Computed values

GW (G₀W₀@PBE) run on HfGeO4 (space group P-4m2), on the lattice of HfZrO4 finished: calculated min. direct gap = 0.906 eV
PBE0@PBE run on CdHgZr2S6 (space group R32), -0.8% biaxial strain in the (0001) plane finished: calculated energy gap = 2.6 eV
DFT-PBEsol run on As4Ga3AlN8 (space group No. 156) finished: volume = 14 A^3/atom
DFT-r2SCAN run on rhombohedral lanthanum aluminate, under 2 GPa pressure finished: volume = 11 A^3/atom [measured: LaAlO3 (R-3c) at ambient pressure: volume 11.05 Å³/atom (diffraction)]
DFT-PBE run on nickel (Ni) (space group No. 225) finished: net spin moment = 0.6 Bohr magnetons per atom [measured: saturation moment per atom 0.606 μB (extrapolated to 0 K)]
revTPSS run on AlSiGeNbO8 (space group No. 119) (remark: doubtful: it includes the strain energy of another functional's geometry) finished: formation enthalpy = -2.3 eV per atom
DFT-PBEsol run on SnSiO4 (space group No. 216) (remark: without LO-TO splitting) finished: maximum zone-center phonon frequency (no LO-TO splitting) = 1080 cm^-1
DFT-PBEsol run on Ge2WO5 (space group C2/m) finished: average distance from the Ge site to its first coordination shell = 2.178 Å
DFT-r2SCAN run on HfGeSiS6 (space group P2) (remark: doubtful: it includes the strain energy of another functional's geometry) finished: formation enthalpy = -0.6 eV per atom
RPBE run on HfZr3C4 (space group No. 12), (010) plane strained biaxially by +1.5% (remark: doubtful: the k-mesh, or the interpolation on it, may be too coarse) finished: electronic DOS in a window of about ±0.2 eV centered on the Fermi energy = 0.150 states/eV per atom
DFT-PBEsol run on MoVN2 (space group P4/mmm), at 15 GPa (remark: doubtful) finished: electronic DOS in a window of about ±0.2 eV centered on the Fermi energy = 0.701 states/eV per atom, Fermi-surface average of v_F = 4.666 10⁵ m/s
rev-vdW-DF2 run on SnGeSb8Te14 (space group P2/m) finished: volume = 32 A^3/atom
DFT-PBEsol run on La2MnSnO6 (space group C2/m) finished: formation enthalpy = -2.6 eV per atom
GFN1-xTB (tight binding) run on In2AlGaN4 (space group No. 156), uniaxially strained by +0.8% along [11-20] finished: volume = 15 A^3/atom
GW (G₀W₀@PBE) run on cubic CaTiO3 (space group Pm-3m) finished: calculated min. direct gap = 3.852 eV [measured: CaTiO3 (orthorhombic perovskite, Pnma): smallest direct gap 3.5 eV (Gamma-Gamma, approximate)]
DFT-PBEsol run on G-phase Ti6Ni16Ge7, (110) plane strained biaxially by +2.4% finished: calculated density = 7.866 g cm⁻³, mean NN distance = 2.383 Å, shortest Ti–neighbor distance in the first coordination shell = 2.610 Å, longest Ti bond length in the first coordination shell = 3.436 Å, perpendicular strain ε_⊥ along the (110) normal = -2.026 %
r2SCAN+rVV10 run on silicon carbide (SiC) (space group No. 187), (0001) plane strained biaxially by +1.2% (remark: doubtful) finished: harmonic mean of the directional hole effective masses = 0.744 m_0 [measured: unstrained SiC (6H, P63mc): hole mass 1 m_e (single overall value)]
PBE+D3 run on In4Al3P3As4 (space group No. 160), +1% biaxial strain parallel to (0001), zero out-of-plane strain finished: calculated min. direct gap = 0.432 eV
r2SCAN+rVV10 run on 1T-platinum ditelluride finished: calculated density = 9.943 g cm⁻³, mean NN distance = 2.704 Å, a-axis lattice constant = 4.045 Å, lattice parameter c = 5.306 Å, Te-site bond length averaged over the 3 nearest neighbours = 2.704 Å [measured: density 9.8 g/cm³ (CdI2 type, single crystal, slightly Pt-deficient, trace S, hydrostatic weighing), a = 4.026, c = 5.221 Å (diffraction)]
DFT-HSE06 run on MgBi2SnO6 (space group No. 8), under 7.5 GPa pressure (remark: doubtful: the step to a band edge, which was taken from another method's bands, may not hold here) finished: calculated energy gap = 4.0 eV
MACE-MPA-0 (machine-learned potential) run on PtSi4 (space group No. 125), uniaxially strained by -3% along [100] finished: volume = 15 A^3/atom
DFT-PBEsol run on BaLa2Zr (space group No. 187) finished: formation enthalpy = 0.2 eV per atom
DFT-PBEsol run on LaZn2 (space group No. 191), under 1 GPa pressure finished: volume = 21 A^3/atom [measured: LaZn2 (Imma) at ambient pressure: volume 23.00 Å³/atom (diffraction)]
PET-OMat-S (machine-learned potential) run on beta-tin telluride, (0001) plane strained biaxially by +0.75% finished: volume = 33 A^3/atom [measured: unstrained SnTe (Fm-3m): volume 31.55 Å³/atom (diffraction)]
DFT-PBEsol run on In2AuGaP4 (space group No. 25) finished: formation enthalpy = -0.1 eV per atom
PET-OMat-S (machine-learned potential) run on WNi (space group No. 123) finished: isotropic shear modulus μ (Hill approximation) = 89.55 GPa, isotropic Young's modulus in the Voigt–Reuss–Hill (VRH) scheme = 239.2 GPa, single-crystal elastic constant C11 = 414.1 GPa, single-crystal elastic constant C12 = 144.6 GPa, single-crystal elastic constant C13 = 185.6 GPa, single-crystal elastic constant C33 = 323.1 GPa
DFT-PBE run on Ge5C3 (space group P-43m) finished: B_0 = 124 GPa
PW91 run on Mo3Si5C8 (space group No. 156) finished: electronic DOS in a window of about ±0.4 eV centered on the Fermi energy = 0.406 states/eV per atom
DFT-r2SCAN run on VNb2TaO8 (space group No. 35) finished: longest V bond length in the first coordination shell = 2.095 Å
DFT-PBEsol run on CoZnO2 (space group No. 156), P3m1 ordering, 50% unlike pairs finished: volume = 12 A^3/atom
HSE06@PBE run on Pb2ZrSnO6 (space group No. 123) finished: calculated min. direct gap = 3.567 eV
DFT-PBE run on manganese (Mn) (space group No. 229) (remark: not the ground state) finished: electronic DOS in a window of about ±0.2 eV centered on the Fermi energy = 2.045 states/eV per atom, Fermi-surface average of v_F = 2.579 10⁵ m/s, spin polarisation near the Fermi level = 56.48 %, isotropic shear modulus μ (Hill approximation) = 56.88 GPa, isotropic Young's modulus in the Voigt–Reuss–Hill (VRH) scheme = 158.3 GPa, single-crystal elastic constant C11 = 259.2 GPa [measured: Mn (complex cubic, I-43m): Young's modulus 191 GPa (polycrystal); Mn (α, I-43m): shear modulus 79.5 GPa]